Calculated properties

1. CaFeMn$_2$O$_{10}$Sr$_3$ (No. 107): HSE calculated energy gap 0.00 eV
2. B$_2$Ca$_2$CoO$_6$ (No. 12): HSE calculated energy gap 4.78 eV
3. CuSe$_3$ThTl (No. 63): HSE calculated energy gap 2.26 eV
4. O$_{15}$Sr$_5$Ta$_4$ (No. 165): HSE calculated energy gap 4.93 eV; vs observed: O15Sr5Ta4 (P-3m1): band gap = 4.51 eV (powder, optical absorption)
5. Cl$_8$NaNp$_2$ (No. 2): HSE calculated energy gap 0.42 eV
6. AuBr$_5$K$_6$ (No. 12): HSE calculated energy gap 4.63 eV
7. Li$_3$NaSe$_6$U$_2$ (No. 12): r²SCAN calculated energy gap 0.00 eV
8. C$_3$H$_6$N$_2$O$_4$ (No. 14): HSE calculated energy gap 5.54 eV
9. Ac$_2$CClN$_3$ (No. 65): HSE calculated energy gap 2.62 eV
10. Br$_2$PtSe$_2$ (No. 12): HSE calculated energy gap 1.36 eV
11. K2GeSi6O15 (Cc): HSE calculated energy gap 6.51 eV
12. Ge$_3$I$_8$Mn (No. 166): HSE calculated energy gap 2.86 eV